Simulation summary

Compound; Symmetry; Case; Method; Remark; Result; expt.
zinc-blende GaP; F-43m; -; GW (G0W0 from PBE); -; calculated smallest direct gap 2.587 eV; smallest direct gap = 2.8 eV (zincblende, 0 K)
tetragonal O3SrZr; -; -; DFT-PBE; -; calculated band gap 3.6 eV; -
hexagonal Se4WZr; P-6m2; -; GFN1-xTB (tight binding); -; "elastic constant C33 70.93 GPa; elastic constant C44 6.06 GPa; Poisson's ratio (Hill average) 0.323"; -
orthorhombic B7N8Sc; Pmm2; -; DFT (LDA); -; density of states within about 0.4 eV of the Fermi level 0.092 states/eV per atom; -
orthorhombic CuLiO4V; Imma; -; hybrid DFT (HSE06); -; net moment 0.1 μB/atom; saturation moment per atom = 0.1643 μB (single crystal, in a saturating field, along c, 1.3 K, pulsed-field magnetisation)
In5Ga3; Pmmm; -; DFT-PBEsol; -; volume 23 Å³/atom; -
BiSSbTe2; -; 2D sheet; LAK; doubtful; electron affinity 4.7 eV; -
GeSi5; Pmma; at 4.5 GPa; AM05; -; volume 20 Å³/atom; -
CdMnTe2; P-3m1; -3% uniaxial strain along [0001]; MACE-MPA-0 (machine-learned potential); -; volume 27 Å³/atom; -
orthorhombic AgCdCu; Imma; -; DFT-PBEsol; -; volume 16 Å³/atom; -
monoclinic ordered Ge0.375Si0.625; Cm; uniaxially strained by +1.5% along [100], zero transverse strain; DFT-PBEsol; -; "hole mass (harmonic mean over directions) 0.141 m_e; energy relative to the unstrained cell 2.536 meV/atom; uniaxial stress, positive in tension 2.555 GPa"; -
tetragonal ordered NiGe0.4Si0.6; P4/mmm; -; DFT-PBE; -; density of states within about 0.2 eV of the Fermi level 0.340 states/eV per atom; -
tetragonal BInN2; P-4m2; +0.5% strain applied along the [110] axis; DFT-PBE; -; calculated band gap 0.7 eV; -
W3MoS8; Imm2; +1.6% biaxial strain in the (010) plane, other dimensions held; PBE+D3(BJ); -; mean electron mass 0.56 m_e; -
tetragonal Ca2Cl2O2Zn; I4/mmm; -; MACE-MPA-0 (machine-learned potential); -; volume 17 Å³/atom; -
trigonal Cs2Ni2O7Si2; P-31m; -; PBE+U; -; net moment 0.0 μB/atom; -